Simulation summary

CoNiGeSi (Pm, #6), +2% uniaxial deformation along [001]
functional: PBEsol
mean atomic volume: 12 A^3/atom

chalcopyrite ZnGeAs2 (I-42d, #122), +1.5% uniaxial deformation along [001]
functional: PBE+D3(BJ)
E_strain: 1.059 meV atom⁻¹
uniaxial stress σ (positive in tension): 1.064 GPa

Co2AgCu2 (C2/m, #12)
functional: PBEsol
electronic DOS in a window of about ±0.2 eV centered on the Fermi energy: 0.953 states/eV per atom
spin polarization near the Fermi level: -66.74 %
maximum local spin moment: 1.624 μ_B

RuNiCu (Fmm2, #42), pressurized to 10 GPa
functional: PBE
electronic DOS in a window of about ±0.2 eV centered on the Fermi energy: 1.342 states/eV per atom
mean Fermi velocity ⟨vF⟩: 2.738 10⁵ m/s

TaNbCN (Pmm2), +2.4% biaxial strain in the (010) plane
functional: PBEsol
unit cell dimension a: 2.920 Å
cell parameter along the b axis: 2.937 Å
cell parameter along the c axis: 5.284 Å
ρ: 10.99 g/cm³
average nearest-neighbour interatomic distance: 2.248 Å
minimum first-shell coordination distance d_min of N: 2.247 Å

NbSe2, sheet, on the lattice of MoSe2
functional: revPBE
remark: without LO-TO splitting
highest optical phonon frequency at Γ: 308 cm^-1

YAlB2N4 (R3m, #160)
functional: PBEsol
electron effective mass: 1.64 m_e

NiAs-type MnSe (P63/mmc), +3% biaxial strain in the (0001) plane
functional: PBEsol
magnetic moment per atom: 0.0 μ_B/atom

LaYO3 (P3m1, #156), pressurized to 10 GPa
functional: LDA (VWN)
calculated minimum vertical band gap: 4.274 eV

NaBiS2 (I41/amd), +2% biaxial strain in the (001) plane
functional: HSE06@PBE
calculated band gap: 1.2 eV
measured: NaBiS2 (alloy, Fm-3m): band gap 1.4 eV (nanostructure, optical absorption)

Sr2ZrSnO6 (P4/mmm), on the lattice of Ba2ZrSnO6
functional: AM05
calculated minimum vertical band gap: 2.976 eV

ordered GaTe0.5Se0.5, 2D form, uniaxially strained by +1% along a shortest lattice vector
functional: PBE
remark: without LO-TO splitting
highest optical phonon frequency at Γ: 277 cm^-1

ordered Ta0.5Nb0.5N (Imm2, #44)
functional: LDA
remark: doubtful
reciprocal of the direction-averaged inverse hole effective mass: 0.775 m_e

BaMnSn2 (I4/mmm, #139)
functional: HSE06
maximum local spin moment: 4.145 μ_B

ordered TiSi0.5Ge0.5 (Pmmm, #47)
functional: PET-OMat-S (machine-learned potential)
min. optical phonon freq. at Γ (imag. as negative): 87.14 cm^-1

CsLaMoO5 (P4/nmm, #129), pressurized to 3 GPa
functional: PBEsol
unit cell dimension a: 5.799 Å
cell parameter along the c axis: 8.168 Å
ρ: 5.414 g/cm³
average nearest-neighbour interatomic distance: 2.053 Å